DFT results

According to GGA-PBE, the (100) surface of Hf3CN2 [#12] (14.6 Å film) has a D(E) averaged from about 0.2 eV below to about 0.2 eV above E_F of 0.380 states/eV per atom. At the rev-vdW-DF2 level, the (11-20) surface of Nb2CP MAX phase (4.9 Å film) (remark: doubtful: it includes the strain energy of another functional's geometry) shows a surface formation energy of 2.68 J m⁻². At the DFT-LDA level, In3Sn [#139] shows a D(E) averaged from about 0.4 eV below to about 0.4 eV above E_F of 0.467 states/eV per atom. According to DFT-LDA, the (11-20) surface of Cd2SeTe [#156] (8.8 Å film) has a surface formation energy of 0.31 J m⁻². At the GGA-PBE level, Fe2GeSi [#4] shows a unit-cell parameter a of 4.577 Å, a cell length b of 4.576 Å, a c lattice constant of 4.585 Å, a D_calc of 7.345 g/cm3, an avg. NN distance r_NN of 2.331 Å and a lattice angle β of the conventional cell of 90.68 deg. At the GGA-PBEsol level, MgZn3O4 [#38] shows a calculated E_g of 1.22 eV. When Mg0.25Zn0.75O (alloy, wurtzite, P63mc) is measured, the band gap is 3.8 eV (film, 300 K, optical absorption). At the r²SCAN level, wolframite indium tantalate shows a unit-cell parameter a of 4.848 Å, a cell length b of 5.811 Å, a c lattice constant of 5.179 Å, a D_calc of 8.190 g/cm3, an avg. NN distance r_NN of 1.967 Å and a lattice angle β of the conventional cell of 91.30 deg. In experiments on it, a = 4.826, b = 5.775, c = 5.155 Å (wolframite, powder XRD, on the paper's own axes). According to HSE06@PBE, LaLuTa2O8 [#3] has a calculated E_g of 5.90 eV. According to GGA-PBEsol, the (001) surface of Mg2ZnO3 [#71] (13.5 Å film) has an E_vac − E_CBM of 2.92 eV. At the AM05 level, Fe4Co6MnPdNi4 [#69] shows a D(E) averaged from about 0.4 eV below to about 0.4 eV above E_F of 1.037 states/eV per atom, a near-E_F spin polarization of -30.91 % and a highest spin moment of any atom of 2.990 μB. At the GGA-PBE level, the (100) surface of Ga3SbS4 [#139] (11.0 Å film) shows a surface formation energy of 0.14 J m⁻². According to r²SCAN, the Pd_{Ni} defect (site 3 of 3) in NiCuAl3 [#156] (1 in 9) has a substitutional energy of -0.22 eV. According to GGA-PBEsol, the V_{N}[0] defect (next to 4 Hf and 2 Zr) in HfZrN2 [#123] (under -0.8% of biaxial strain in the (001) plane, 32-atom cell) has a mean radial shift ⟨Δr⟩ of the defect's first neighbours (negative if inward) of 0.018 Å and a max. displacement of host atoms of 0.036 Å. At the PET-OMat-S (machine-learned potential) level, NiZnSn2 [#164] (remark: without LO-TO splitting) shows a highest phonon wavenumber at q = 0 (without LO–TO splitting) of 222 cm^-1. According to GGA-PBEsol, GdBi2O4I [#123] has a highest spin moment of any atom of 6.777 μB. According to WC, Zr3NbC4 [#166] has a D(E) averaged from about 0.4 eV below to about 0.4 eV above E_F of 0.253 states/eV per atom. At the PBE+D3 level, Al2PAs [#160] shows a calculated largest spacing between adjacent energy levels near the Fermi level of 1.466 eV and a calculated electronic gap between occupied and empty levels of 1.466 eV. At the GGA-PBE level, the Ga_{Zn} defect (site 4 of 5) in MgZn5S6 [#8] (1 in 15) shows a unit-cell parameter a of 14.40 Å, a cell length b of 3.903 Å, a c lattice constant of 9.265 Å, an average distance from the dopant site to its 4 nearest neighbors of 2.440 Å and a ΔV_atom/V_atom of 1.278 %. At the PBE+D3(BJ) level, TiSnSe4 [#12] shows a volume per atom of 23.3 Å³ per atom. According to GGA-PBEsol, As2CrO6 [#162] has a D(E) averaged from about 0.4 eV below to about 0.4 eV above E_F of 0.285 states/eV per atom. According to GGA-PBEsol, Si substituting for B in a sheet of BSb (1 in 16) has a unit-cell parameter a of 3.719 Å, a separation of the outermost nuclei along the surface normal of 1.399 Å, an average distance from the dopant site to its 3 nearest neighbors of 2.567 Å and a change in the in-plane area per atom of 0.380 %. At the GGA-PBEsol level, a (110) film of W (about 11 Å thick) shows a D(E) averaged from about 0.2 eV below to about 0.2 eV above E_F of 0.688 states/eV per atom. At the GGA-PBEsol level, the (110) surface of CoPd [#47] (8.5 Å film) shows a D(E) averaged from about 0.2 eV below to about 0.2 eV above E_F of 0.979 states/eV per atom, a near-E_F spin polarization of -62.90 % and a highest spin moment of any atom of 1.950 μB. At the GGA-PBEsol level, a (110) film of HfCo (about 9 Å thick, with Ga for the outermost Hf) (remark: doubtful) shows an avg. NN distance r_NN of 2.545 Å and a separation of the outermost nuclei along the surface normal of 6.189 Å. According to GGA-PBE, GeSi3C [#8] has a calculated E_g of 0.00 eV. According to r²SCAN, Al2In2GaAs2Sb3 [#6] has a D_calc of 5.010 g/cm3, an avg. NN distance r_NN of 2.601 Å, a unit-cell parameter a of 7.501 Å, a cell length b of 4.342 Å, a c lattice constant of 17.85 Å and a lattice angle β of the conventional cell of 98.04 deg. According to DFT-LDA, the (11-20) surface of MgCdTe2 [#156] (9.2 Å film) (remark: doubtful: it includes the strain energy of another functional's geometry) has a surface formation energy of 0.35 J m⁻². According to r2SCAN+D3(BJ), the V_{S}[0] defect (next to 2 Mo and 1 Nb) in a sheet of NbMoReS6 (27-atom cell, from the pure elements) has an E_f of 3.08 eV. At the PBEsol+D3 level, the (10-10) surface of InAlO3 [#194] (11.3 Å film) shows an E_vac − E_CBM of 4.41 eV. At the GGA-PBEsol level, In substituting for Zn (site 3 of 4) in MgZn2S3 [R3m] (1 in 16) (remark: doubtful: it includes the strain energy of another functional's geometry) shows a substitutional energy of 1.55 eV. At the GGA-PBEsol level, a (11-20) film of AgCd (about 8 Å thick, with Au for the outermost Ag) shows a calculated E_g of 0.00 eV. According to DFT-LDA, Ni2Ge [Pnma] has a D(E) averaged from about 0.4 eV below to about 0.4 eV above E_F of 0.497 states/eV per atom.